According to PBE+D3(BJ), a sheet of BiSbSTe2 (space group R3m) (2 layers) has a calculated band gap E_g of 0.5 eV.
At the PBEsol+D3 level, the (10-10) surface of MgZnO2 (space group R-3m) (4.3 Å film) shows a calculated band gap E_g of 1.1 eV. Experimentally, MgZnO2 (alloy, P63mc) has a band gap of 4.5 eV (film).